Calculated properties

Compound	Space group	System	Functional	Remark	Result	measured
CoCO₃ (cobaltous carbonate)	R-3c	spins ferromagnetic	DFT (PBE)	-	heat of formation -1.1 eV per atom	CoCO3 (R-3c): formation enthalpy = -713 kJ/mol (298 K)
YGaN₂	P3m1	-	DFT (PBEsol)	-	CBM effective mass 0.13 m₀	-
CaMgAsI	Pmm2	+1.5% biaxial strain in the (001) plane, other dimensions held	PBE+D3	-	calculated direct gap Eg,dir 1.321 eV	-
Rb4AsF	R-3m	-	DFT (PBEsol)	doubtful	electronic DOS in a window of about ±0.2 eV centered on the Fermi energy 0.038 states/eV per atom	-
ordered Ba₀.₅Sr₀.₅TiO₃	Amm2	+1.2% biaxial strain in the (001) plane	rigid-ion Morse (force field)	doubtful	lowest optical phonon frequency at Γ (imaginary shown as negative) 110.0 cm-1	-
ordered CdSe₀.₈Te₀.₂	I-4m2	-	DFT (PBEsol)	-	heat of formation -0.5 eV per atom	-
In₃ScO₆	R3	-	DFT (PBEsol)	doubtful	harmonic average of the effective mass of holes over crystal directions 2.034 m₀	-
GeSi3	P-6m2	-0.75% biaxial strain in the (11-20) plane	TASK	-	calculated energy band gap 0.6 eV	-
Ba₂OBr₂	Cmmm	-	DFT (PBE)	-	volume per atom 31 Å3/atom	-
TiCo₆Ge₃Si₃	P-6m2	-	r2SCAN meta-GGA	-	heat of formation -0.3 eV per atom	-
MoSSe	-	free-standing 2D crystal, -2% biaxial strain in its plane	PET-OMAD-S (machine-learned potential)	-	lowest optical phonon frequency at Γ (imaginary shown as negative) 133.8 cm-1	-
Bi₅SbS₉	-	free-standing 2D crystal, +3% biaxial strain in its plane	HSE03	-	calculated energy band gap 1.1 eV	-
L10 iron palladium	P4/mmm	-	MEAM (force field)	-	volume per atom 14 Å3/atom	-
BiSBr	-	sheet, +0.75% biaxial strain in its plane	PET-OMat-S (machine-learned potential)	-	strain energy 0.782 meV/atom; average in-plane stress σ2D (+ tensile, − compressive) 0.415 N/m	-
Ga₄NPAs₂	Amm2	Imm2 order with 50% unlike pairs	DFT (PBEsol)	-	heat of formation -0.2 eV per atom	-
PtS₂ (platinum disulphide)	P-3m1	-	optB88-vdW	doubtful: it relaxed to a cell whose proportions differ from the given one's by over 8%	volume per atom 19 Å3/atom	volume = 18.26 Å³/atom (diffraction)